First-principles data

| formula | space group | theory | volume [Å³ per atom] | measured |
|---|---|---|---|---|
| potassium aluminum oxide (KAlO2) | P6_3/mmc | SCAN+rVV10 | 11.0 | KAlO2 (Pbca): volume 14.35 Å³/atom (diffraction) |